In the lab, Pt (Fm-3m) shows a shear modulus of 62.2 GPa, a Young's modulus of 171 GPa (298 K, commercially pure), a C11 of 346.7 GPa (fcc, 298 K) and a C12 of 245.8 GPa (single crystal, 300 K, inelastic X-ray scattering). DFT-r2SCAN predicts that platinum (Pt) (Fm3̄m) has a N(EF) of 1.944 states/eV per atom, an average band velocity magnitude at EF of 4.131 10⁵ m/s, a Voigt–Reuss–Hill shear modulus of 51.76 GPa, an E_Hill of 146.0 GPa, a C11 of 330.7 GPa and a C12 of 243.4 GPa.
As measured, ZrN (Fm-3m) has a shear modulus of 160 GPa, a Young's modulus of 510 GPa (fcc), a C11 of 471 GPa (295 K, neutron scattering), a C12 of 88 GPa (rock salt), a C44 of 138 GPa (295 K, neutron scattering) and a Poisson's ratio of 0.25. MACE-MPA-0 (machine-learned potential) gives rock-salt zirconium(III) nitride (Fm3̄m) a Voigt–Reuss–Hill shear modulus of 127.1 GPa, an E_Hill of 326.0 GPa, a C11 of 482.9 GPa, a C12 of 133.6 GPa, a C44 of 102.5 GPa and a νH of 0.283.
GFN1-xTB (tight binding) predicts that Ga3AlO6 (Cm) (-1.5% biaxial strain in the (010) plane) has a strain energy Es of 3.848 meV per atom and an average in-plane stress (tensile positive) of -3.768 GPa.
DFT-PBEsol gives a two-dimensional (2D) nanosheet of TiSSe (+2% equibiaxial in-plane strain) an average distance from each atom to its closest neighbor of 2.455 angstrom, a vertical distance between the top and bottom atoms of 2.915 angstrom, a minimum first-shell distance around S of 2.400 angstrom and a largest S–ligand distance in the first coordination shell of 2.400 angstrom.
PBE+SOC gives In₂TaScAs₂ (F222) (remark: doubtful: it includes the strain energy of another functional's geometry) a formation energy of -0.16 eV atom⁻¹.
DFT-PBEsol gives Hg2SSe (P3m1) (-1.2% biaxial strain in the (0001) plane) a softest optical mode frequency at q = 0 (negative if unstable) of 20.84 cm⁻¹.
DFT-PBE predicts that SnSb2S2Te2 (I-4m2) has a mean atomic volume of 28.9 Å³ per atom.
DFT-PBE predicts that a two-dimensional (2D) nanosheet of ZnCdCl₄ (+2% equibiaxial in-plane strain) has an ionization potential (IP) of 7.94 eV.
HSE06@PBE gives rubidium aluminate (RbAlO₂) (Fd3̄m) (-1.5% biaxial strain parallel to (110)) a calculated lowest direct bandgap of 5.050 eV.
DFT-PBE gives Fe₂Ho₇Mg₃ (Cm) a formation energy of -0.04 eV atom⁻¹.
When Ti (P63/mmc) is measured, the volume is 17.64 Å³/atom (diffraction). PW91 predicts that alpha-Ti (P63/mmc) has a mean atomic volume of 17.2 Å³ per atom.
GFN1-xTB (tight binding) predicts that cubic aluminum monophosphide (+2.4% (110) biaxial strain, out-of-plane dimension fixed) has a strain energy Es of 11.81 meV per atom and an average in-plane stress (tensile positive) of 3.525 GPa.
PET-OMat-S (machine-learned potential) gives PtZn3Se3Te (P4/mmm) a C44 of 24.61 GPa, a νH of 0.313, an isotropic aggregate VP of 3.884 km s⁻¹, a S-wave velocity of the polycrystalline material of 2.026 km s⁻¹ and a θD from elastic constants of 248.2 K.
DFT-PBEsol gives a sheet of CrGaBr6 an ionization potential (IP) of 6.42 eV.
DFT-PBE gives Zn₃V₃B (Fd3̄m) a maximum spin magnetic moment on a single atom of 0.000 μB.
AM05 gives CsCl-type SiRu (remark: without LO-TO splitting) a maximum zone-center phonon frequency (no LO-TO splitting) of 252 cm⁻¹.
DFT-PBE predicts that Ti₂CaSr₂O₇ (I4mm) (+2.25% shear, axes [001] and [110]) (remark: doubtful: the cells may differ in a second way, such as a distortion that only some of them made, so their differences needn't come from the stated change) has a calculated lowest direct bandgap of 2.228 eV.
DFT-PBEsol predicts that GaNi₄La (P6̄m2) has a mean atomic volume of 14.5 Å³ per atom.
DFT (LDA) gives MgZn2O3 (Cm) (+2% biaxial strain in the (001) plane) a directionally averaged hole effective mass (harmonic mean) of 0.715 m₀.
PBE+U predicts that BaSr3Mn4O12 (P-6m2) has a mean atomic volume of 12.4 Å³ per atom.
DFT-PBE gives Zr₃HfSi₈ (Amm2) a mean atomic volume of 16.7 Å³ per atom.
Experimentally, unstrained PbO (P4/nmm) has a volume of 19.64 Å³/atom (2 K, diffraction). rev-vdW-DF2 gives PbO (Pmn21) (+1.6% biaxial strain in the (010) plane) a mean atomic volume of 19.5 Å³ per atom.
DFT (LDA) predicts that a two-dimensional (2D) nanosheet of Mo₂S₃Se (-2.4% equibiaxial in-plane strain) (remark: doubtful) has an ionization potential (IP) of 6.19 eV.
PBE0@PBE gives NbTaK₂O₆ (R3m) a calculated lowest direct bandgap of 4.760 eV.
DFT (LDA) gives a sheet of GeSb2Se4 (remark: doubtful) an electron affinity of 5.68 eV.
DFT-PBEsol gives MoTiN₂ (P6̄m2) a formation energy of -1.12 eV atom⁻¹.
DFT-PBEsol predicts that InAgRb₂Cl₆ double perovskite (same cell size and shape as Cs₂AgInCl₆) has a softest optical mode frequency at q = 0 (negative if unstable) of -41.62 cm⁻¹ and a birefringence (ne − no) of 0.000.
DFT-PBE predicts that La₂RuBiO₆ (R3) has a magnetic moment per atom of 0.10 μB/atom.
SevenNet-l3i5 (machine-learned potential) predicts that NbLuSr₂O₆ (P4/mmm) has a formation energy of -2.99 eV atom⁻¹.
PBE+D3(BJ) predicts that Zr5S8Se2 (P-3m1) has a mean atomic volume of 22.3 Å³ per atom.
MS2 predicts that Ge₃C (P3m1) (under 12 GPa) has an average DOS within approximately ±0.2 eV of the Fermi level of 0.188 states/eV per atom.
WC predicts that TaRuRhCo (Pmmm) (at 5 GPa) has an average DOS within approximately ±0.2 eV of the Fermi level of 0.923 states/eV per atom and an average band velocity magnitude at EF of 3.789 10⁵ m/s.